Calculated properties

cubic Laves phase Ni2Sc by DFT-PBEsol -> a 6.813 Å, mass per unit volume 6.820 g cm⁻³, mean NN distance 2.547 Å, distance from scandium to the closest atom in its first coordination shell 2.824 Å, d_max from Sc to its first coordination shell 2.950 Å [measured: a = 6.926 Å (diffraction)]
ordered Sc0.5In0.5N [C2/m], under biaxial strain of -0.5% in the (001) plane by DFT-PBEsol -> a 10.65 Å, unit-cell parameter b 3.220 Å, c-axis lattice parameter 5.592 Å, mass per unit volume 6.586 g cm⁻³, mean NN distance 2.249 Å, distance from scandium to the closest atom in its first coordination shell 2.219 Å
Pb4SSeTe2 [C2/m], ε_[100] = +1.5%, uniaxial by DFT (LDA) -> a 14.65 Å, unit-cell parameter b 4.335 Å, c-axis lattice parameter 7.530 Å, mass per unit volume 8.428 g cm⁻³, mean NN distance 3.027 Å, distance from sulfur to the closest atom in its first coordination shell 2.964 Å
TiHf2N3 [C2/m], ε_[001] = +1.2%, uniaxial by DFT-PBE -> a 13.74 Å, unit-cell parameter b 3.149 Å, c-axis lattice parameter 6.367 Å, mass per unit volume 11.07 g cm⁻³, mean NN distance 2.194 Å, distance from hafnium to the closest atom in its first coordination shell 2.193 Å
ordered Ta0.5Nb0.5Co3 [P4/mmm], ε_[001] = +1.5%, uniaxial by DFT-PBEsol -> a 3.568 Å, c-axis lattice parameter 7.277 Å, mass per unit volume 11.24 g cm⁻³, mean NN distance 2.523 Å, distance from niobium to the closest atom in its first coordination shell 2.523 Å, d_max from Nb to its first coordination shell 2.547 Å
Sn3SeTe2 [P-3m1], at 2 GPa by DFT-PBEsol -> a 4.322 Å, c-axis lattice parameter 10.51 Å, mass per unit volume 6.742 g cm⁻³, mean NN distance 3.027 Å, distance from tellurium to the closest atom in its first coordination shell 3.095 Å, d_max from Te to its first coordination shell 3.097 Å
ordered AlAs0.5P0.5 [P-4m2], ε_[001] = +3%, uniaxial by DFT (LDA) -> a 3.875 Å, c-axis lattice parameter 5.696 Å, mass per unit volume 3.103 g cm⁻³, mean NN distance 2.391 Å, distance from phosphorus to the closest atom in its first coordination shell 2.377 Å, d_max from P to its first coordination shell 2.377 Å
MoTiTe4 [P21/m], under biaxial strain of +1.5% in the (001) plane by PBE+D3(BJ) -> a 6.447 Å, unit-cell parameter b 3.584 Å, c-axis lattice parameter 13.28 Å, mass per unit volume 7.149 g cm⁻³, mean NN distance 2.735 Å, distance from tellurium to the closest atom in its first coordination shell 2.688 Å
ZnMg2O3 [Immm], under biaxial strain of -1.6% in the (010) plane by DFT-PBEsol -> a 2.948 Å, unit-cell parameter b 4.285 Å, c-axis lattice parameter 8.826 Å, mass per unit volume 4.824 g cm⁻³, mean NN distance 2.075 Å, distance from zinc to the closest atom in its first coordination shell 2.108 Å
HfTi2CN2 [Imm2] by DFT-PBEsol -> a 3.080 Å, unit-cell parameter b 4.335 Å, c-axis lattice parameter 9.245 Å, mass per unit volume 8.455 g cm⁻³, mean NN distance 2.135 Å, distance from hafnium to the closest atom in its first coordination shell 2.168 Å
Mn8TbGe3 [C2/c] by DFT-PBE -> a 6.575 Å, unit-cell parameter b 14.36 Å, c-axis lattice parameter 7.636 Å, angle β between the conventional lattice vectors a and c 113.2 degrees
Ti3NbCo8 [P-4m2], +2% uniaxial strain along [110] by DFT-PBEsol -> a 4.677 Å, c-axis lattice parameter 6.528 Å, mass per unit volume 8.236 g cm⁻³, mean NN distance 2.433 Å, distance from titanium to the closest atom in its first coordination shell 2.681 Å, d_max from Ti to its first coordination shell 2.869 Å